* Ga₂ZrBr₆ (P2₁/c): r2SCAN+rVV10 average volume per atom 30.2 Å3/atom
* Cr2B (Fddd): PBE average volume per atom 9.4 Å3/atom; vs expt.: Cr2B (I4/mcm): volume = 9.67 Å³/atom (diffraction)